When Sb2SSe2 (R3m) is calculated with SevenNet-l3i5 (machine-learned potential) (remark: doubtful: it includes the strain energy of another functional's geometry), the formation energy is -0.2 eV/atom. When Ge2Sn2STe3 (P4/mmm) is calculated with DFT-r2SCAN, the volume per atom is 28 Å³/atom. We ran DFT-PBEsol on CdMg3NaP3 (Pmm2, #25) and found that its crystal density is 2.796 g cm⁻³, its avg. NN distance rNN is 2.681 Å, its a is 4.270 Å, its cell parameter along the b axis is 4.306 Å, its unit-cell edge length c is 9.730 Å and its average distance from the Na site to its 20 nearest neighbors is 3.825 Å. We ran HSE03 on W2ZnLa2Ba2O12 (R-3, #148) and found that its theoretical band gap is 4.5 eV. In experiments on it, the band gap is 3.75 eV (powder, diffuse reflectance). When NbZrHf2O8 (C2/m, #12) is calculated with MS2, the N(E) within ~0.4 eV of EF is 0.440 states/eV per atom. When RbTe (P-62m, #189) (at 1 gigapascals) is calculated with LC-ωPBE, the theoretical smallest direct gap is 6.686 eV. We ran DFT-r2SCAN on Ag2Te3 (Fdd2, #43) (remark: doubtful: the gap is so narrow that the bands may be crossed or inverted) and found that its theoretical smallest direct gap is 0.503 eV. When Cd5S4Se (I4/m) (-2% uniaxial strain along [001]) is calculated with DFT-r2SCAN, the mean transverse strain ε_trans is 0.599 %. When HgCuAgGeS4 (I-4, #82) is calculated with DFT-r2SCAN, the theoretical smallest direct gap is 0.274 eV. When AlGa5P4Sb2 (Pmm2, #25) is calculated with DFT-HSE06, the theoretical smallest direct gap is 1.053 eV. When HgTa2O6 (P42/mnm) (+3% biaxial strain in the (001) plane) is calculated with DFT-HSE06, the volume per atom is 13 Å³/atom. We ran HSE06+D3 on C6H12N2S4 (P-1, #2) and found that its theoretical smallest direct gap is 1.558 eV and its median photon energy of the optical transitions is 7.285 eV.